Simulation summary

Task: estimate the r2SCAN+rVV10 result for TiMoTe4 (P-6m2).
Answer: density of electronic states g(E) within roughly 0.2 eV on either side of the Fermi level 0.234 states/eV per atom

Task: estimate the DFT (PBE) result for BaPtIn (P-6m2, No. 187).
Answer: formation enthalpy -0.67 eV per atom

Q: What does SevenNet-0+D3(BJ) (machine-learned potential) give for ordered Ga0.8Al0.2P (R3m, No. 160)?
A: The second-order elastic constant C44 is 23.84 GPa, the isotropic Poisson ratio (VRH) is 0.347, the empirically estimated Vickers hardness is 4.106 GPa, the longitudinal wave speed cL in a polycrystal is 5.531 km/s, the transverse acoustic velocity vT in polycrystalline form is 2.677 km/s and the Debye characteristic temperature from elastic data is 329.1 K.

Q: What does DFT (PBE) give for Mn2AlO4 (Imma, No. 74)?
A: The magnetic moment is 0.00 μ_B/atom.

Q: What does SevenNet-l3i5 (machine-learned potential) give for HfVCSi (R3m, No. 160) (remark: doubtful: it relaxed to a cell whose proportions differ from the given one's by over 8%)?
A: The mean atomic volume is 13.5 Å3/atom.

Q: What does HSE06@PBE give for Ge3HfO8 (Immm) (+1.5% uniaxial strain along [010], other dimensions held)?
A: The theoretical smallest direct gap is 3.193 eV.

Task: estimate the DFT (PBE) result for ordered Ba0.5Sr0.5TiO3 (Cm, No. 8) (-1.5% biaxial strain in the (001) plane).
Answer: ΔE vs. the undeformed cell 1.580 meV atom⁻¹ and mean in-plane stress σ∥ (positive = tensile) -1.381 GPa

Q: What does DFT (PBE) give for hcp Cd (+2.25% uniaxial strain along [11-20])?
A: The density of electronic states g(E) within roughly 0.2 eV on either side of the Fermi level is 0.322 states/eV per atom, the Fermi velocity averaged over the Fermi surface is 11.39 10⁵ m/s, the ΔE vs. the undeformed cell is 1.229 meV atom⁻¹ and the uniaxial stress (tension positive) is 0.759 GPa.

Q: What does PBE+D3 give for InSbSe3 (Cm, No. 8) (at 0.5 GPa) (remark: doubtful: it relaxed to a cell whose proportions differ from the given one's by over 8%)?
A: The theoretical smallest direct gap is 1.084 eV.
Experimentally, InSbSe3 (Pnma) at ambient pressure has a band gap of 0.92 eV (optical measurement).

Task: estimate the optB88-vdW result for WMo2S6 (Cm, No. 8) (-1.5% uniaxial strain along [010]).
Answer: ΔE vs. the undeformed cell 2.772 meV atom⁻¹ and uniaxial stress (tension positive) -3.261 GPa

Task: estimate the rev-vdW-DF2 result for NbSn2S3Se3 (P3m1, No. 156) (-4.5% biaxial strain in the (0001) plane, other dimensions held).
Answer: electronic DOS g(EF) 0.278 states/eV per atom, ΔE vs. the undeformed cell 49.85 meV atom⁻¹ and mean in-plane stress σ∥ (positive = tensile) -8.393 GPa

Q: What does DFT-LDA give for TiSiC2 (P3m1, No. 156) (+1.5% biaxial strain in the (0001) plane) (remark: doubtful)?
A: The hole effective mass (harmonic mean over directions) is 1.442 m_0.

Q: What does CHGNet 0.3.0 (machine-learned potential) give for W2MoO9 (P-3m1) (+1.6% uniaxial strain along [0001], other dimensions held)?
A: The ΔE vs. the undeformed cell is 2.985 meV atom⁻¹ and the uniaxial stress (tension positive) is 4.147 GPa.

Q: What does DFT (PBE) give for NiCo5Pd2 (P3m1, No. 156) (-1.5% biaxial strain in the (0001) plane)?
A: The magnetic moment is 1.15 μ_B/atom.

Q: What does DFT (PBEsol) give for RuCoSi2 (P21, No. 4) (-4.5% biaxial strain in the (001) plane, other dimensions held)?
A: The mean nearest-neighbour distance is 2.275 Å, the min. Co–1NN distance is 2.274 Å and the longest Co bond length in the first coordination shell is 2.785 Å.

Q: What does PET-MAD-S 1.6 (machine-learned potential) give for PtSi (P63/mmc, No. 194)?
A: The mean atomic volume is 15.8 Å3/atom.
Experimentally, PtSi (Pnma) has a volume of 14.79 Å³/atom (diffraction).